Simulation summary

optPBE-vdW gives TiGeO$_4$ in Cm (remark: doubtful) an electron effective mass of 5.93 m₀.

In the lab, Np (Pnma) shows a shear modulus of 82 GPa (polycrystal, 298 K, From ultrasonic shear speed), a Young's modulus of 200 GPa (polycrystal, 298 K, From ultrasonic longitudinal and shear speeds), a Poisson's ratio of 0.22 (polycrystal, 298 K, From ultrasonic longitudinal and shear speeds), a longitudinal speed of sound of 3.34 km/s (polycrystal, 298 K, Ultrasonic pulse overlap) and a transverse speed of sound of 2 km/s (polycrystal, 298 K, Ultrasonic pulse overlap). DFT (PBEsol) gives α-Np a D(E) averaged from about 0.2 eV below to about 0.2 eV above E$_F$ of 2.078 states/eV per atom, a Voigt–Reuss–Hill shear modulus of 126.4 GPa, an E$_{Hill}$ of 313.1 GPa, a Poisson's ratio (Voigt–Reuss–Hill average) of 0.238, a longitudinal wave velocity of the polycrystalline aggregate of 4.059 km/s and a transverse wave speed c$_T$ in a polycrystalline solid of 2.380 km/s.

HISS gives Pt3Au2Ga2 in R-3m a lowest q = 0 optical phonon frequency ν$_{opt}$ (minus sign if imaginary) of 65.53 1/cm.

DFT (PBEsol) predicts that Ag$_3$Pt in Pm$\bar{3}$m has a cell volume per atom of 16.1 Å3/atom.

HSE06 hybrid DFT gives HfVSb in I4/mmm a D(E) averaged from about 0.2 eV below to about 0.2 eV above E$_F$ of 0.371 states/eV per atom.

SCAN predicts that Ga3Se3S in R-3m (remark: doubtful: it includes the strain energy of another functional's geometry) has a formation energy from the elements of -0.46 eV/atom.

In the lab, C2H5F6N2Sb (P21/c) shows a volume of 11.39 Å³/atom (143 K, diffraction). r2SCAN+D3(BJ) gives C$_2$H$_5$F$_6$N$_2$Sb in P2$_1$/c a cell volume per atom of 10.8 Å3/atom.

r2SCAN meta-GGA predicts that melilite-type ZnCa$_2$Ge$_2$O$_7$ has a calculated min. direct gap of 3.610 eV.